compound & symmetry & measured & theory & remark & result \\
\hline
Cs$_{4}$IBr$_{3}$ & Im$\bar{3}$m & - & DFT (PBE) & - & ε$_{∞}$ (isotropic average) 2.987; mean long-wavelength refractive index 1.728; birefringence (n$_{e}$ − n$_{o}$) 0.000 \\
hexagonal GeO$_{2}$ & - & refractive index = 1.735 (quartz), size of the birefringence = 0.04 (hexagonal); GeO2 (P42/mnm): electronic permittivity = 4.4 (along c) & DFT (PBEsol) & - & ε$_{∞}$ (isotropic average) 3.176; mean long-wavelength refractive index 1.782; birefringence (n$_{e}$ − n$_{o}$) 0.031 \\
GaBP2 & P3m1 & - & DFT (PBEsol) & doubtful & ε$_{∞}$ (isotropic average) 10.50; mean long-wavelength refractive index 3.240 \\
SnSi$_{2}$GeO$_{8}$ & P$\bar{1}$ & - & DFT (PBEsol) & - & ε$_{∞}$ (isotropic average) 3.982; mean long-wavelength refractive index 1.996 \\
AlScN$_{2}$ & Pmmn & - & DFT (PBE) & doubtful & ε$_{∞}$ (isotropic average) 7.941 \\
InAlN$_{2}$ & Cm & - & DFT (PBE) & doubtful & ε$_{∞}$ (isotropic average) 6.294; mean long-wavelength refractive index 2.509 \\
GeSi$_{2}$N$_{4}$ & Pm & - & r2SCAN+D3(BJ)-ATM & - & ε$_{∞}$ (isotropic average) 4.259 \\
SnSiGe$_{2}$O$_{8}$ & C2 & - & r2SCAN+D3(BJ) & - & ε$_{∞}$ (isotropic average) 2.759; mean long-wavelength refractive index 1.661 \\